First-principles data

With r²SCAN, we obtain for YMoIBr5 (space group F222) a volume of 45.5 A^3/atom.

Calculations on AgClI2K4 (space group R-3m, no. 166) with r2SCAN+rVV10 yield a volume of 38.7 A^3/atom.

With r²SCAN, we obtain for KFe(CO3)2 (space group Pa-3) a volume of 10.9 A^3/atom.

With r2SCAN+U, we obtain for Li2O12V5 (space group P1, no. 1) a volume of 13.5 A^3/atom.

With HSE06, we obtain for GaLiN4Si2 (space group Cmc2_1, no. 36) a volume of 9.8 A^3/atom.

Calculations on Au2MoO4 (space group I4_1/amd, no. 141) with PBE yield a volume of 21.2 A^3/atom.

With r2SCAN+rVV10, we obtain for AsAuK2 (space group Cmcm, no. 63) a volume of 28.6 A^3/atom.

Calculations on h-N3W2 (ISPIN = 1) with r²SCAN yield a volume of 11.2 A^3/atom.

In the lab, Al2SiO5 (P-1) shows a volume of 9.17 Å³/atom (298 K, diffraction). Calculations on kyanite (Al2SiO5) (space group P-1) with r2SCAN0 yield a volume of 9.0 A^3/atom.

With r²SCAN, we obtain for Sc3Ru2Ag3Zn4 (space group P4/mmm) a volume of 16.3 A^3/atom.

With r2SCAN+rVV10, we obtain for Cl6KrTaTl (space group F-43m, no. 216) a volume of 27.8 A^3/atom.

With r2SCAN+U, we obtain for Ba3Fe2O8 (space group C2/m, no. 12) a volume of 15.6 A^3/atom.

With PBE, we obtain for DyPt2Si (space group Pnma) a volume of 17.7 A^3/atom.

Calculations on Co3F12Rb4 (space group C2/m, no. 12) with r2SCAN+U yield a volume of 14.7 A^3/atom.

Calculations on LiCdP (space group Pnma) with r²SCAN yield a volume of 19.1 A^3/atom.

In the lab, KLaPdO3 (C2/m) shows a volume of 15.97 Å³/atom (294 K, diffraction). Calculations on KLaPdO3 (space group C2/m) with r²SCAN yield a volume of 16.0 A^3/atom.

With r2SCAN+rVV10, we obtain for Rb4Cu2Fe4O9 (space group P-1) a volume of 17.4 A^3/atom.

With r2SCAN+rVV10, we obtain for alpha-ZrNI (space group Pmmn) a volume of 24.2 A^3/atom.

As measured, EuTe (Fm-3m) has a volume of 35.68 Å³/atom (diffraction). Calculations on EuTe (space group P6_3/mmc, no. 194) with r2SCAN+D3 yield a volume of 35.2 A^3/atom.

With r²SCAN, we obtain for F6LaRb3 (space group R3, no. 146) a volume of 23.0 A^3/atom.

With r²SCAN, we obtain for Ag7Hf2 (space group I4/mmm, no. 139) a volume of 18.4 A^3/atom.

With r2SCAN+rVV10, we obtain for Tl2SnTe2 (space group P-3m1) a volume of 34.3 A^3/atom.

Calculations on MgBe3O4 (space group Pmn21) with r²SCAN yield a volume of 7.9 A^3/atom.

With r²SCAN, we obtain for ordered LiTaSe1.5S0.5 (space group P3m1, no. 156) a volume of 17.4 A^3/atom.

Calculations on FeLaNi4 (space group Cmmm, no. 65) with PBE yield a volume of 14.7 A^3/atom.

With r²SCAN, we obtain for HgTcO4 (space group R-3) a volume of 22.9 A^3/atom.

When InO4Ta (P2/c) is measured, the volume is 11.98 Å³/atom (diffraction). With PBE, we obtain for InO4Ta (space group Cmcm, no. 63) a volume of 15.4 A^3/atom.

Calculations on AgLi3O2 (space group Ibam, no. 72) with r2SCANh yield a volume of 10.4 A^3/atom.

Measurements on B2Mo (P6/mmm) find a volume of 8.14 Å³/atom (diffraction). Calculations on alpha-B2Mo with r²SCAN yield a volume of 8.7 A^3/atom.

With r2SCAN+rVV10, we obtain for I3N3Ti2Zr (space group P2_1/m, no. 11) a volume of 22.1 A^3/atom.

With HSE06+D3, we obtain for BiClTe (space group P6_3mc, no. 186) a volume of 31.2 A^3/atom.

Calculations on SiICl (space group P-1) with rev-vdW-DF2 yield a volume of 31.4 A^3/atom.